Q: What does GGA-PBEsol give for FeCo2NiB4 (space group Amm2) (+1.2% uniaxial strain along [001])?
A: The d$_{max}$ from Fe to its first coordination shell is 2.099 Å and the average transverse strain is -0.378 %.

Task: estimate the GGA-PBE result for Mn$_{4}$Ni$_{4}$P$_{7}$ (manganese nickel phosphide) (space group I4/mmm).
Answer: lattice constant a 12.21 Å and cell length c 4.899 Å

Q: What does GGA-PBEsol give for the Sr-Sn-Bi compound SrSnBi$_{2}$ (space group I4/mmm) (+1.6% uniaxial strain along [110])?
A: The cell volume per atom is 30.3 Å^3/atom.

Q: What does SevenNet-l3i5 (machine-learned potential) give for Li2TiF6 (space group P42/mnm)?
A: The cell volume per atom is 11.2 Å^3/atom.
As measured, it has a volume of 10.64 Å³/atom (diffraction).

Q: What does B3PW91 give for WMoSe$_{2}$Te$_{2}$ (space group P$\bar{6}$m2)?
A: The computed energy band gap is 1.15 eV.

Task: estimate the optB86b-vdW result for the Zn-Al compound ZnAl$_{7}$ (space group P4/mmm).
Answer: cell volume per atom 16.3 Å^3/atom

Task: estimate the rev-vdW-DF2 result for Zr$_{4}$SSe$_{6}$Te (space group P3m1).
Answer: cell volume per atom 25.8 Å^3/atom

Q: What does PET-OMat-S (machine-learned potential) give for TiRuNbN$_{3}$ (titanium ruthenium niobium nitride) (space group P3m1)?
A: The E$_{f}$ is -0.71 eV atom⁻¹.

Q: What does revPBE give for ScInO3 (space group R32) (+2% biaxial strain in the (0001) plane)?
A: The directionally averaged hole effective mass (harmonic mean) is 3.073 m_0.

Q: What does SevenNet-l3i5+D3(BJ) (machine-learned potential) give for TiSi$_{4}$C$_{5}$ (space group R3m) (at 6 GPa)?
A: The cell volume per atom is 10.4 Å^3/atom.

Q: What does PBE+D3(BJ) give for InBNP (space group P3m1)?
A: The D(E) averaged from about 0.2 eV below to about 0.2 eV above E$_{F}$ is 0.226 states/eV per atom.

Task: estimate the revPBE result for TiNbCo4 (space group F-43m) (-1.5% biaxial strain in the (110) plane).
Answer: D(E) averaged from about 0.2 eV below to about 0.2 eV above E$_{F}$ 1.474 states/eV per atom

Task: estimate the MACE-MPA-0 (machine-learned potential) result for GeVCSn (space group P3m1).
Answer: E$_{f}$ 0.61 eV atom⁻¹

Task: estimate the GGA-PBEsol result for In3Al5Sb8 (space group Cm) (+3% biaxial strain in the (010) plane).
Answer: lattice constant a 29.99 Å, b 4.380 Å, cell length c 7.916 Å, volumetric mass density 4.660 g cm⁻³, mean nearest-neighbor separation 2.727 Å and distance from antimony to the closest atom in its first coordination shell 2.693 Å

Task: estimate the GGA-PBE result for Bi$_{3}$AlN$_{4}$ (bismuth aluminum nitride) (space group P$\bar{4}$3m).
Answer: volumetric mass density 8.110 g cm⁻³, mean nearest-neighbor separation 2.118 Å, lattice constant a 5.258 Å and ⟨d⟩ from the Bi site to its 4 NNs 2.408 Å

Q: What does GGA-PBEsol give for the Mn-Au-Zn compound Mn$_{2}$AuZn (space group P4/mmm) (+1.12% shear strain between [001] and [110])?
A: The D(E) averaged from about 0.4 eV below to about 0.4 eV above E$_{F}$ is 0.610 states/eV per atom, the largest local spin magnetic moment μ$_{spin}$ is 3.488 Bohr magnetons, the strain energy E$_{s}$ is 0.491 meV atom⁻¹ and the tangential stress is 0.973 GPa.

Q: What does MACE-MPA-0 (machine-learned potential) give for the Na-Sn compound NaSn$_{3}$ (space group Pm$\bar{3}$m) (+2.4% uniaxial strain along [001])?
A: The strain energy E$_{s}$ is 1.412 meV atom⁻¹ and the uniaxial stress σ (positive in tension) is 0.716 GPa.

Task: estimate the GGA-PBE result for Sn2GeSe3 (space group P-3m1).
Answer: lattice constant a 4.183 Å, cell length c 10.30 Å, volumetric mass density 5.819 g cm⁻³, mean nearest-neighbor separation 2.942 Å, distance from tin to the closest atom in its first coordination shell 3.008 Å and d$_{max}$ from Sn to its first coordination shell 3.011 Å

Task: estimate the rSCAN result for wurtzite MgTe (space group P63mc) (-1.5% biaxial strain in the (0001) plane).
Answer: electron effective mass m* 0.19 m_0

Task: estimate the DFT-LDA result for Ni3AlBi (space group P-6m2).
Answer: D(E) averaged from about 0.2 eV below to about 0.2 eV above E$_{F}$ 0.627 states/eV per atom

Task: estimate the GGA-PBEsol result for Li$_{3}$Cu$_{4}$NbO$_{8}$ (lithium copper niobium oxide) (space group C2/m) (+2.4% uniaxial strain along [001], other dimensions held).
Answer: net spin moment 0.12 μ_B/atom

Task: estimate the SCAN result for Ti$_{4}$Sn$_{2}$CN (space group P$\bar{3}$m1).
Answer: D(E) averaged from about 0.2 eV below to about 0.2 eV above E$_{F}$ 0.567 states/eV per atom

Q: What does HSE give for Cd$_{4}$S$_{3}$Te (space group P3m1)?
A: The computed direct band gap is 0.785 eV.

Q: What does GGA-PBE give for theta-CuGa$_{2}$?
A: The lattice constant a is 2.857 Å, the cell length c is 5.870 Å, the volumetric mass density is 7.034 g cm⁻³ and the mean nearest-neighbor separation is 2.564 Å.
When CuGa2 (P4/mmm) is measured, a = 2.83, c = 5.84 Å (tetragonal, cell with 3 atoms).

Q: What does GGA-PBE give for K$_{3}$NbO$_{8}$ (potassium niobium oxide) (space group I$\bar{4}$2m) (on the lattice of Rb3NbO8)?
A: The mean nearest-neighbor separation is 1.897 Å and the mean first-shell distance at the K site is 3.115 Å.

Task: estimate the GGA-PBE result for the Pd-Au-Sn compound PdAuSn$_{8}$ (space group C222) (-2% biaxial strain in the (001) plane) (remark: doubtful).
Answer: strain energy E$_{s}$ 7.367 meV atom⁻¹

Task: estimate the GGA-PBEsol result for Nb$_{4}$CN$_{3}$ (space group Cmmm) (+1.5% shear strain between [001] and [100]).
Answer: D(E) averaged from about 0.2 eV below to about 0.2 eV above E$_{F}$ 0.398 states/eV per atom

Task: estimate the r²SCAN result for CdSnCuO$_{3}$ (cadmium tin copper oxide) (space group Pmm2).
Answer: cell volume per atom 17.7 Å^3/atom

Q: What does rVV10 give for nickelous oxide (space group Cmce) (on the lattice of SnO)?
A: The D(E) averaged from about 0.4 eV below to about 0.4 eV above E$_{F}$ is 0.634 states/eV per atom, the DOS spin polarization near E$_{F}$ is -65.37 % and the largest local spin magnetic moment μ$_{spin}$ is 1.423 Bohr magnetons.
Measurements on unstrained NiO (NaCl type) find an ordered moment of 1.8 μB (for Ni, low temperature, neutron diffraction).

Q: What does r²SCAN give for TaMoSe$_{2}$Te$_{2}$ (space group P3m1) (+1.2% biaxial strain in the (0001) plane)?
A: The D(E) averaged from about 0.2 eV below to about 0.2 eV above E$_{F}$ is 0.481 states/eV per atom.

Task: estimate the MACE-MPA-0 (machine-learned potential) result for TaNb$_{3}$C$_{4}$ (tantalum niobium carbide) (space group Pmm2).
Answer: E$_{f}$ -0.43 eV atom⁻¹

Q: What does GGA-PBE give for TiTaNb$_{4}$N$_{6}$ (titanium tantalum niobium nitride) (space group P3m1) (+6.75% shear strain between [0001] and [1-100])?
A: The mean nearest-neighbor separation is 2.154 Å, the distance from nitrogen to the closest atom in its first coordination shell is 2.075 Å and the d$_{max}$ from N to its first coordination shell is 2.412 Å.